First-principles data

r²SCAN predicts that trigonal intermetallic ScPd2ZnGa2 in P-3m1 has a density of 7.992 g/cm^3, a mean nearest-neighbour distance of 2.624 Å, a cell parameter a of 4.329 Å, a length of lattice vector c of 5.922 Å and a mean distance between the zinc site and the 14 closest atoms of 2.857 Å.

r²SCAN predicts that Ti5Re3 in P4/mmm has a density of 10.55 g/cm^3, a mean nearest-neighbour distance of 2.650 Å, a cell parameter a of 3.156 Å, a length of lattice vector c of 12.61 Å and a mean distance between the rhenium site and the 8 closest atoms of 2.673 Å.

r²SCAN gives tetragonal gallium arsenide in P4_2/mnm a density of 5.002 g/cm^3, a mean nearest-neighbour distance of 2.437 Å, a cell parameter a of 6.920 Å, a length of lattice vector c of 4.011 Å and a mean distance between the arsenic site and the 4 closest atoms of 2.459 Å. In the lab, GaAs (cubic, F-43m) shows a density of 5.35 g/cm³.

r²SCAN predicts that orthorhombic K2Li2ZrTe4 (potassium lithium zirconium telluride) in C222 has a density of 3.665 g/cm^3, a mean nearest-neighbour distance of 2.993 Å, a cell parameter a of 6.580 Å, a lattice parameter b of 14.55 Å, a length of lattice vector c of 6.567 Å and an average nearest-neighbor distance around K (CN = 18) of 4.197 Å.

GGA-PBEsol gives Pt5Rh in P-62m a density of 20.07 g/cm^3, a mean nearest-neighbour distance of 2.714 Å, a cell parameter a of 4.718 Å, a length of lattice vector c of 4.630 Å and a mean distance between the rhodium site and the 12 closest atoms of 2.758 Å.

HSE06 gives rhombohedral Pb1 Se1 Te4 Zn4 in R3m a density of 5.731 g/cm^3, a mean nearest-neighbour distance of 2.652 Å, a cell parameter a of 4.313 Å, a length of lattice vector c of 57.10 Å and a mean distance between the lead site and the 4 closest atoms of 3.124 Å.

r²SCAN predicts that rhombohedral As3 B1 In6 P4 in R3m has a density of 4.990 g/cm^3, a mean nearest-neighbour distance of 2.469 Å, a cell parameter a of 4.123 Å, a length of lattice vector c of 71.08 Å and a mean distance between the boron site and the 4 closest atoms of 2.358 Å.

GGA-PBEsol gives cubic intermetallic RhNiAl2 in Fm-3m a density of 7.120 g/cm^3, a mean nearest-neighbour distance of 2.537 Å, a cell parameter a of 5.859 Å and a closest interatomic contact involving rhodium of 2.537 Å.

r²SCAN predicts that orthorhombic F4 La1 Lu3 Te4 in Imm2 has a density of 8.131 g/cm^3, a mean nearest-neighbour distance of 2.603 Å, a cell parameter a of 4.101 Å, a lattice parameter b of 17.56 Å, a length of lattice vector c of 7.092 Å and a mean distance between the tellurium site and the 12 closest atoms of 3.229 Å.

r²SCAN predicts that BaPtAs in P-6m2 has a density of 8.652 g/cm^3, a mean nearest-neighbour distance of 2.825 Å, a cell parameter a of 4.335 Å, a length of lattice vector c of 4.804 Å and a mean distance between the platinum site and the 3 closest atoms of 2.503 Å. As measured, it has a = 4.308, c = 4.761 Å (single crystal, 100 K, single-crystal X-ray diffraction).

r²SCAN gives rhombohedral intermetallic WNi4 in R-3m a density of 11.65 g/cm^3, a mean nearest-neighbour distance of 2.488 Å, a cell parameter a of 2.596 Å, a length of lattice vector c of 30.67 Å and a mean distance between the nickel site and the 12 closest atoms of 2.553 Å.

GGA-PBEsol predicts that tetragonal intermetallic Mn2OsAl3 in P4/mmm has a density of 8.169 g/cm^3, a mean nearest-neighbour distance of 2.545 Å, a cell parameter a of 3.001 Å, a length of lattice vector c of 8.598 Å and a mean distance between the osmium site and the 8 closest atoms of 2.562 Å.

HSE06 gives monoclinic Hg4 Mg2 Se1 Te5 in Cm a density of 6.462 g/cm^3, a mean nearest-neighbour distance of 2.743 Å, a cell parameter a of 7.893 Å, a lattice parameter b of 13.68 Å, a length of lattice vector c of 7.893 Å and an angle between the a and c axes of the conventional cell of 109.0 degrees.

r²SCAN predicts that Na2AgInSe2 in P-6m2 has a density of 4.966 g/cm^3, a mean nearest-neighbour distance of 2.987 Å, a cell parameter a of 4.915 Å, a length of lattice vector c of 6.817 Å and a mean distance between the indium site and the 3 closest atoms of 2.838 Å.

r²SCAN gives Ag2In2SeS3 in C2 a density of 5.069 g/cm^3, a mean nearest-neighbour distance of 2.513 Å, a cell parameter a of 12.90 Å, a lattice parameter b of 5.916 Å, a length of lattice vector c of 5.997 Å and an angle between the a and c axes of the conventional cell of 117.3 degrees.

r²SCAN gives rhombohedral intermetallic BaCuAl2 in R-3m a density of 4.268 g/cm^3, a mean nearest-neighbour distance of 2.790 Å, a cell parameter a of 4.275 Å, a length of lattice vector c of 18.80 Å and a mean distance between the copper site and the 6 closest atoms of 2.529 Å.